DFT results

Compound; Space group; Method; Remark; Result; experimental value
SiSe; Cmc21; r2SCAN+rVV10; -; volume 24 Å³ per atom; -
Nd3AlGe3; Cmcm; DFT (r2SCAN); -; "density 6.78 g/cm³; energy above competing phases 32 meV/atom; states at Fermi level 0.51 per eV per atom"; -
rhombohedral bismuth telluride (Bi2Te3); R-3m; HSE06+D3; -; "calculated least direct gap 0.63 eV; density 8.21 g/cm³; energy above competing phases -59 meV/atom"; smallest direct gap 0.18 eV, density 7.7 g/cm³ (300 K)
triclinic LaNiO2(O2); P-1; r2SCAN+U; -; "shear modulus 45 GPa; Young's modulus 119 GPa"; -
orthorhombic Ca-Pd compound Ca2Pd3; Immm; isotropic Eliashberg theory in r2SCAN; -; superconducting temperature by isotropic Eliashberg theory 0.0 K; -
Ga2Si4O11; P1; r2SCAN+rVV10; -; net moment 0.0 μB per atom; -
palmierite-type Sr3V2O8; -; DFT (r2SCAN); -; volume 14 Å³ per atom; volume 14.10 Å³/atom (diffraction)
monoclinic ZnFe2Sb2O8(OH)2; P2_1/c; PBEsol+DMFT at 600 K with no U on the anions, paramagnetic, at long wavelengths; -; long-wave refractive index by DMFT 2.068; -
orthorhombic SiTe; Pnma; DFT (r2SCAN); -; energy of formation 0.3 eV per atom; -
tetragonal magnesium zinc nitride (Mg2ZnN2); I4/mmm; G0W0 with spin-orbit coupling; -; calculated band gap 3.1 eV; -
orthorhombic indium aluminum oxide (InAlO2); Ima2; r2SCAN+rVV10; -; "density 5.16 g/cm³; energy above competing phases 217 meV/atom; cohesive energy 5.31 eV/atom"; -
Cu2CdSnTe2Se2; Fmm2; r2SCAN+rVV10; without scattering by electrons; "lattice thermal conductivity along a at 300 K by the Boltzmann equation in r2SCAN 4.45 W/(m K); lattice thermal conductivity along b at 300 K by the Boltzmann equation in r2SCAN 4.17 W/(m K); lattice thermal conductivity along c at 300 K by the Boltzmann equation in r2SCAN 3.46 W/(m K); mean lattice thermal conductivity with one isotope of each element at 300 K by the Boltzmann equation in r2SCAN 4.06 W/(m K); lattice thermal conductivity in its best direction at 300 K by the Boltzmann equation in r2SCAN 4.45 W/(m K)"; -